Computed values

## 2H-AgGaO2 [P63/mmc]
DFT (PBEsol) results
compression modulus: 156 GPa
experiment: AgGaO2 (3-layer polytype, R-3m): bulk modulus = 169 GPa (powder, synchrotron XRD to 9.7 GPa)

## B2 CoAl [Pm-3m], at 5 GPa
vdW-DF-cx results
volume: 11.0 A^3/atom

## CdCS3 [R-3c]
mBJ results
hole conductivity effective mass (directional harmonic mean): 1.118 m_0

## tetragonal HfSiC$_{2}$ [P$\bar{4}$m2, tetragonal], (001)-plane biaxial strain: -2%
DFT (r2SCAN) results
energy difference ΔE with respect to the unstrained lattice: 9.467 meV/atom
direction-averaged in-plane stress σ$_{ip}$ (positive for tension): -5.910 GPa

## tetragonal B$_{2}$NAs [P$\bar{4}$m2, tetragonal], uniaxial strain ε = -1.5% along [110]
hybrid DFT (HSE06) results
calculated direct band gap: 0.665 eV

## tetragonal Ti$_{3}$HfCN$_{3}$ [P4mm, tetragonal]
DFT (PBEsol) results
compression modulus: 275 GPa

## tetragonal Sr$_{2}$InTaO$_{6}$ [I4/m, tetragonal]
DFT (PBEsol) results
remark: without LO-TO splitting
ω$_{max}$(Γ): 817 cm⁻¹

## tetragonal YInN$_{2}$ [P$\bar{4}$m2, tetragonal]
DFT (PBEsol) results
hole conductivity effective mass (directional harmonic mean): 0.992 m_0
G$_{VRH}$: 33.24 GPa
aggregate Young's modulus Y (VRH): 91.47 GPa
elastic stiffness constant C$_{11}$: 198.3 GPa
elastic stiffness constant C$_{12}$: 70.20 GPa

## hexagonal YGa$_{2}$ [P6/mmm, hexagonal]
PET-OMAD-S (machine-learned potential) results
volume: 20.2 A^3/atom
experiment: volume = 21.05 Å³/atom (diffraction)

## tetragonal LiBSiO$_{4}$ [I$\bar{4}$, tetragonal]
DFT (PBEsol) results
lowest q = 0 optical phonon frequency ν$_{opt}$ (minus sign if imaginary): 259.7 cm⁻¹
isotropic average of the lattice thermal conductivity tensor at 300 K: 25.09 W/m-K
lattice thermal conductivity perpendicular to the c axis at 300 K: 25.86 W/m-K
lattice contribution to the c-axis thermal conductivity at 300 K: 23.55 W/m-K
directionally averaged lattice thermal conductivity at 300 K without isotope scattering: 25.58 W/m-K

## trigonal SrMg$_{2}$Bi$_{2}$ [P$\bar{3}$m1, trigonal]
hybrid DFT (HSE06) results
calculated electronic band gap: 1.12 eV

## tetragonal TaRuN [P4/nmm, tetragonal]
DFT (PBEsol) results
volume: 11.8 A^3/atom

## trigonal WGeC$_{2}$ [P3m1, trigonal]
PET-OMAD-S (machine-learned potential) results
compression modulus: 201 GPa

## rhombohedral TiTaC [R3m, rhombohedral]
MACE-MPA-0 (machine-learned potential) results
elastic stiffness constant C$_{11}$: 366.2 GPa
elastic stiffness constant C$_{12}$: 142.9 GPa
elastic stiffness constant C$_{13}$: 97.53 GPa
elastic stiffness constant C$_{33}$: 280.6 GPa
elastic stiffness constant C$_{44}$: -10.69 GPa

## B2AsSb [P-4m2], -1.5% biaxial strain in the (001) plane
PET-OMAD-S+D3(BJ) (machine-learned potential) results
energy difference ΔE with respect to the unstrained lattice: 4.981 meV/atom
direction-averaged in-plane stress σ$_{ip}$ (positive for tension): -3.566 GPa

## orthorhombic K$_{2}$AgP [Cmcm, orthorhombic]
DFT (PBEsol) results
volume: 27.4 A^3/atom
experiment: volume = 28.14 Å³/atom (diffraction)